Simulation summary

RhNiAl2 (P4/mmm) by PBE (remark: without LO-TO splitting) => highest phonon wavenumber at q = 0 (without LO–TO splitting) 385 cm^-1
elpasolite Cs2NaYBr6 (Fm-3m, No. 225) by PBEsol (remark: without LO-TO splitting) => highest phonon wavenumber at q = 0 (without LO–TO splitting) 201 cm^-1
orthorhombic TiNbSi2 (Immm, No. 71), -3.6% uniaxial strain along [010], other dimensions held by PBEsol (remark: without LO-TO splitting) => highest phonon wavenumber at q = 0 (without LO–TO splitting) 400 cm^-1
cubic InPb2BiO6 (Fm-3m, No. 225) by SevenNet-l3i5 (machine-learned potential) (remark: without LO-TO splitting) => highest phonon wavenumber at q = 0 (without LO–TO splitting) 714 cm^-1
tetragonal ZrGeO4 (I-4m2, No. 119), at 6 GPa by SevenNet-0+D3(BJ) (machine-learned potential) (remark: without LO-TO splitting) => highest phonon wavenumber at q = 0 (without LO–TO splitting) 742 cm^-1 [experiment: ZrGeO4 (I41/a) at ambient pressure: highest zone-centre phonon = 802 cm⁻¹ (powder, Raman spectroscopy)]
HfSSe (P3m1), +0.5% biaxial strain in the (0001) plane by PBE+D3(BJ) (remark: without LO-TO splitting) => highest phonon wavenumber at q = 0 (without LO–TO splitting) 302 cm^-1
WZ GaAs, -2.4% uniaxial strain along [1-100] by PBEsol+D3(BJ) (remark: without LO-TO splitting) => highest phonon wavenumber at q = 0 (without LO–TO splitting) 282 cm^-1 [experiment: GaAs (P63mc): highest zone-centre phonon = 267 cm⁻¹ (nanostructure, Raman scattering at room temperature)]
tetragonal ZrSiTe (P4/nmm, No. 129), -3% uniaxial strain along [110], other dimensions held by PET-OMAD-S+D3(BJ) (machine-learned potential) (remark: without LO-TO splitting) => highest phonon wavenumber at q = 0 (without LO–TO splitting) 350 cm^-1
GeSiO4 (Cmmm), +1% biaxial strain in the (001) plane by PET-OMat-S (machine-learned potential) (remark: without LO-TO splitting) => highest phonon wavenumber at q = 0 (without LO–TO splitting) 821 cm^-1
orthorhombic W2Nb3 (Fmmm, No. 69) by r2SCAN (remark: without LO-TO splitting) => highest phonon wavenumber at q = 0 (without LO–TO splitting) 213 cm^-1
Si3C (R3m), -3% uniaxial strain along [0001] by PBEsol (remark: doubtful: the k-mesh, or the interpolation on it, may be too coarse; without LO-TO splitting) => highest phonon wavenumber at q = 0 (without LO–TO splitting) 734 cm^-1
monoclinic Ta2WCN2 (Pm, No. 6) by MACE-MPA-0 (machine-learned potential) (remark: doubtful: it relaxed to a cell whose proportions differ from the given one's by over 8%; without LO-TO splitting) => highest phonon wavenumber at q = 0 (without LO–TO splitting) 517 cm^-1
cubic CoNiSi (F-43m, No. 216), on the lattice of PtNiSi by PET-OMat-S (machine-learned potential) (remark: without LO-TO splitting) => highest phonon wavenumber at q = 0 (without LO–TO splitting) 250 cm^-1
monoclinic WMo3 (P2/m, No. 10) by PBEsol (remark: without LO-TO splitting) => highest phonon wavenumber at q = 0 (without LO–TO splitting) 265 cm^-1
InBN2 (R3m), at 8 GPa by PBE (remark: without LO-TO splitting) => highest phonon wavenumber at q = 0 (without LO–TO splitting) 1170 cm^-1
tetragonal FePd3 (P4/mmm, No. 123) by EAM (force field) (remark: not the ground state; without LO-TO splitting) => highest phonon wavenumber at q = 0 (without LO–TO splitting) 239 cm^-1
trigonal Mn2BiBr (P3m1, No. 156) by PET-OMat-S (machine-learned potential) (remark: doubtful: it relaxed to a cell whose proportions differ from the given one's by over 8%; without LO-TO splitting) => highest phonon wavenumber at q = 0 (without LO–TO splitting) 138 cm^-1
AgCuGeS3 (Cm) by PBE (remark: without LO-TO splitting) => highest phonon wavenumber at q = 0 (without LO–TO splitting) 367 cm^-1
Pt3Zn3Ga2 (Pmm2) by PET-OMAD-S (machine-learned potential) (remark: without LO-TO splitting) => highest phonon wavenumber at q = 0 (without LO–TO splitting) 229 cm^-1
rhombohedral Li2MgSiGe2 (R3m, No. 160) by PET-OMat-S (machine-learned potential) (remark: without LO-TO splitting) => highest phonon wavenumber at q = 0 (without LO–TO splitting) 343 cm^-1
trigonal ZrSn4S10 (P-3m1, No. 164) by PET-OMat-S+D3(BJ) (machine-learned potential) (remark: without LO-TO splitting) => highest phonon wavenumber at q = 0 (without LO–TO splitting) 360 cm^-1
tetragonal Ga2PSb (P-4m2, No. 115), +3% biaxial strain in the (001) plane by PET-OMAD-S (machine-learned potential) (remark: without LO-TO splitting) => highest phonon wavenumber at q = 0 (without LO–TO splitting) 306 cm^-1
orthorhombic HfSiO4 (Cmmm, No. 65), on the lattice of TiSiO4 by PBEsol (remark: without LO-TO splitting) => highest phonon wavenumber at q = 0 (without LO–TO splitting) 982 cm^-1 [experiment: unstrained HfSiO4 (I41/amd): highest zone-centre phonon = 1018 cm⁻¹ (Raman spectroscopy)]
cubic TiCo2Bi (Fm-3m, No. 225) by r2SCAN (remark: without LO-TO splitting) => highest phonon wavenumber at q = 0 (without LO–TO splitting) 191 cm^-1
hexagonal RbPb2PBr2 (P-6m2, No. 187), +2% biaxial strain in the (0001) plane, other dimensions held by PET-MAD-S 1.6 (machine-learned potential) (remark: without LO-TO splitting) => highest phonon wavenumber at q = 0 (without LO–TO splitting) 212 cm^-1
tetragonal Pb2HfNbO6 (P4/mmm, No. 123) by MACE-MPA-0 (machine-learned potential) (remark: without LO-TO splitting) => highest phonon wavenumber at q = 0 (without LO–TO splitting) 628 cm^-1
LaPd2Ge2 (I4/mmm) by r2SCAN (remark: without LO-TO splitting) => highest phonon wavenumber at q = 0 (without LO–TO splitting) 218 cm^-1
rhombohedral LiAlO2 (R3m, No. 160) by PBE (remark: without LO-TO splitting) => highest phonon wavenumber at q = 0 (without LO–TO splitting) 751 cm^-1
PbGa2Te4 (I-4m2) by PBEsol (remark: without LO-TO splitting) => highest phonon wavenumber at q = 0 (without LO–TO splitting) 219 cm^-1
ZrPtS4, sheet, -1% uniaxial strain in its plane, at right angles to a shortest lattice vector by SevenNet-0 (machine-learned potential) (remark: without LO-TO splitting) => highest phonon wavenumber at q = 0 (without LO–TO splitting) 317 cm^-1
monoclinic CoCuAl2 (P2/m, No. 10) by PBEsol (remark: without LO-TO splitting) => highest phonon wavenumber at q = 0 (without LO–TO splitting) 420 cm^-1
tetragonal Mo8N5 (P-4m2, No. 115) by PET-OMat-S (machine-learned potential) (remark: without LO-TO splitting) => highest phonon wavenumber at q = 0 (without LO–TO splitting) 644 cm^-1